DFT results

Crystal & Symmetry & Case & Theory & Remark & Result & experimental value \\
\hline
Sr3HfTi2O9 & P4/mmm & at 2.5 GPa & DFT (r2SCAN) & - & hole effective mass (harmonic mean over directions) 1.257 m₀ & - \\
ZrTiN$_{2}$O & Cm, No. 8 & - & DFT (PBEsol) & - & hole effective mass (harmonic mean over directions) 0.857 m₀ & - \\
rock-salt lead monoselenide & Fm$\bar{3}$m, No. 225 & under biaxial strain of -1.6% in the (001) plane & PW91 & doubtful: the gap is so narrow that the bands may be inverted & hole effective mass (harmonic mean over directions) 0.108 m₀ & unstrained PbSe (halite, Fm-3m): hole mass = 0.34 m_e \\
tin platinum sulfide SnPtS$_{4}$ & C2/m, No. 12 & under biaxial strain of +3% in the (001) plane & LDA (VWN) & - & hole effective mass (harmonic mean over directions) 0.716 m₀ & - \\
cesium strontium bromide (CsSrBr$_{3}$) & Pnma, No. 62 & - & DFT (PBEsol) & - & hole effective mass (harmonic mean over directions) 1.192 m₀ & - \\
BaSnTi2O6 & Imm2 & - & DFT (r2SCAN) & - & hole effective mass (harmonic mean over directions) 0.857 m₀ & - \\
3R-moly disulfide & - & under +0.75% shear between [0001] and [11$\bar{2}$0] & DFT (LDA) & - & hole effective mass (harmonic mean over directions) 0.653 m₀; strain energy per atom 0.073 meV atom⁻¹; shearing stress (τ) 0.194 GPa & unstrained MoS2 (2H, P63/mmc): hole mass = 0.8 m_e (in the basal plane, 20 K, ARPES) \\
lithium aluminum titanium oxide LiAlTi$_{2}$O$_{6}$ & Pmm2, No. 25 & - & DFT (LDA) & doubtful & hole effective mass (harmonic mean over directions) 3.565 m₀ & - \\